Calculated properties

Gd5Re2B2C5 (space group Cmmm) was studied in PBE+U, where its formation energy equals -0.20 eV/atom. A sheet of Bi₃SbTe₆ (biaxially strained in plane by -1.5%) was studied in DFT (PBEsol), where its hole mass (harmonic mean over directions) equals 0.334 m_e, its energy relative to the unstrained cell equals 3.636 meV/atom and its mean in-plane stress, positive in tension equals -1.152 N/m. Within MACE-MPA-0 (machine-learned potential), K₂FeCoSe₄ (space group C2) (-2.4% isotropic strain within the (001) plane) is found to have an energy relative to the unstrained cell of 2.991 meV/atom and a mean in-plane stress, positive in tension of -0.740 GPa. Within MACE-MPA-0 (machine-learned potential), RuNiBi₂ (space group P-3m1) is found to have a volume of 20.2 Å³/atom. Within DFT (PBE), NaCl-type indium arsenide is found to have a volume of 23.8 Å³/atom. In the lab, InAs (F-43m) shows a volume of 27.79 Å³/atom (diffraction). Within DFT (PBEsol), TiVSi₄ (space group F222) (pressure: 6 GPa) is found to have a density of states within about 0.2 eV of the Fermi level of 0.316 states/eV per atom. Within DFT (PBE), Cd₈SSe₄Te₃ (space group P3m1) (under biaxial strain of +1% in the (0001) plane, other dimensions fixed) (remark: doubtful: the gap is so narrow that the bands may be crossed or inverted) is found to have a theoretical smallest direct gap of 0.035 eV. Within GFN1-xTB (tight binding), ordered GaP₀.₅As₀.₅ (space group P3m1) (uniaxial [0001] strain of -0.8%) is found to have a volume of 23.1 Å³/atom. AuZnGa (space group F-43m) was studied in MACE-MPA-0 (machine-learned potential), where its lowest optical phonon at the zone centre (negative if imaginary) equals 129.8 cm⁻¹. Within AM05, CaCoNiAs2 (space group I-4m2) is found to have a volume of 16.1 Å³/atom. Within rigid-ion Morse (force field), argutite (germanium dioxide) (+1% isotropic strain within the (001) plane) is found to have an energy relative to the unstrained cell of 2.813 meV/atom and a mean in-plane stress, positive in tension of 4.690 GPa. Within PBE+D3(BJ), TaVW₂S₈ (space group Pmm2) is found to have a density of 6.749 g/cm³, a mean distance to the nearest neighbour of 2.395 Å, a lattice constant a of 3.192 Å, a lattice constant b of 11.96 Å, a lattice constant c of 5.519 Å and a mean distance from the V site to its 6 nearest neighbours of 2.368 Å. Within DFT (PBE), LaYAl₂O₆ (space group P-3m1) is found to have a volume of 12.9 Å³/atom. Within DFT (r2SCAN), Sr₂MoO₄ (space group I4/mmm) (at the lattice parameters of Sr₂MnO₄) is found to have a density of states within about 0.4 eV of the Fermi level of 0.277 states/eV per atom. Within MACE-MPA-0 (machine-learned potential), CoRuNi₂Si₄ (space group Pm) is found to have a formation energy of -0.52 eV/atom. Within DFT (PBE), a sheet of Ga2SeS is found to have a formation energy of -0.56 eV/atom. Within r²SCAN+D4, K₃NaTe₂O₆ (space group P-3) (-2.4% isotropic strain within the (0001) plane) is found to have a volume of 17.2 Å³/atom. half-Heusler titanium nickel tin (+2.25% isotropic strain within the (001) plane) was studied in SCAN, where its lowest optical phonon at the zone centre (negative if imaginary) equals 207.6 cm⁻¹. CoAg (space group P-6m2) was studied in DFT (PBE), where its magnetic moment equals 0.87 μB/atom. Hf2NS (space group Pmm2) was studied in MACE-MPA-0 (machine-learned potential), where its volume equals 14.8 Å³/atom. copper monotelluride (space group P6₃/mmc) (pressure: 2.5 GPa) was studied in SevenNet-l3i5 (machine-learned potential), where its volume equals 24.6 Å³/atom. In the lab, CuTe (Pmmn) at ambient pressure shows a volume of 21.37 Å³/atom (diffraction). Within DFT (LDA), YTaO4 (space group P21) is found to have a theoretical smallest direct gap of 3.248 eV. Experimentally, YTaO4 (C2/c) has a band gap of 5.0 eV (transmittance). Within DFT (LDA), ScSbTe₃ (space group Cm) (pressure: 1 GPa) is found to have a theoretical smallest direct gap of 0.452 eV. Within SevenNet-0 (machine-learned potential), Ni₃PdIn₂ (space group I4mm) is found to have a formation energy of -0.12 eV/atom.